Simulation summary

Be12Ti (I4/mmm) by DFT (PBEsol) => density of states N(E) averaged over approximately EF ± 0.4 eV 0.221 states/eV per atom
ReVSe₄ (P6̄m2, hexagonal), on the lattice of MoReSe4 by rev-vdW-DF2 => net magnetic moment μ 0.19 μB per atom
GaB₂N₂P (P3m1, trigonal) by DFT (LDA) => CBM effective mass 0.41 m0
ZnCdSSe (Pmm2, orthorhombic) by Stillinger-Weber (force field) => incompressibility 69 GPa
B2 YAu by PET-MAD-S 1.6 (machine-learned potential) (remark: without LO-TO splitting) => ω_max(Γ) 96 1/cm
HfLaNO₂ (I2₁2₁2₁, orthorhombic) by LAK => calculated energy gap 3.11 eV; vs expt.: HfLaNO2 (Pnma): band gap 3.35 eV
SnPbCs₂Br₅Cl (Amm2, orthorhombic) by PBE+D3 => direction-averaged hole mass mh (harmonic mean) 0.097 m0
As₃SbSeTe₅ (Cm, monoclinic) by DFT (PBEsol) => mean bond length between the As site and its 6 nearest neighbours 2.899 Å
HgMg₅O₆ (P2/m, monoclinic) by MACE-MPA-0 (machine-learned potential) => modulus of rigidity (Hill average) 71.72 GPa, VRH-averaged elastic modulus E 183.7 GPa, polycrystalline Poisson's ratio ν (Hill average) 0.280, isotropic aggregate VP 6.535 km s⁻¹, transverse wave speed cT in a polycrystalline solid 3.610 km s⁻¹, elastic Debye temperature θD 546.7 K
SnZrS₄ (Pc, monoclinic) by GW (G₀W₀@PBE) => calculated Eg (direct) 1.117 eV
SnInCu (I4mm, tetragonal) by PET-OMat-S (machine-learned potential) => atomic volume 21.3 Å3/atom
Mo₂SeTe₃ (P3m1, trigonal), +1% biaxial strain in the (0001) plane, other dimensions held by rev-vdW-DF2 => average distance from each atom to its closest neighbor 2.676 Å, minimum first-shell distance around Te 2.724 Å, maximum distance from Te to its first-shell neighbors 2.736 Å